crystal	space group	case	experiment	theory	remark	bulk modulus [GPa]
WSe3	Pm-3m	-	-	DFT (PBEsol)	-	84
GeSi5	P3m1	-	-	DFT (PBE)	-	84
YF3	No. 221	-	-	BLYP	-	78
β-SiC	-	-	bulk modulus = 221 GPa (zinc-blende (B3, 3C), powder, 300 K, in situ synchrotron XRD)	DFT (PBE)	-	213
zinc-blende GaAs	F-43m	-	bulk modulus = 75.5 GPa	DFT (r2SCAN)	-	72
ordered NiGe0.5Si0.5	No. 11	-	-	PET-OMat-S (machine-learned potential)	-	146
In3AlO6	Cm	-	-	MACE-MPA-0+D3(BJ) (machine-learned potential)	-	115
IrCoNi2Si4	Pm	-	-	MACE-MPA-0 (machine-learned potential)	-	172
3R-AgInO2	-	-	-	PET-MAD-S 1.6 (machine-learned potential)	-	118
Ga2AlP3	No. 119	at the lattice parameters of Ga2AlAs3	-	DFT (PBEsol)	-	49
HfSiC2	No. 160	-	-	DFT (r2SCAN)	doubtful: the cell is unstable against strain in DFT	172
TiRu2Al	No. 225	at the lattice parameters of TiNi2Al	-	SevenNet-l3i5 (machine-learned potential)	-	349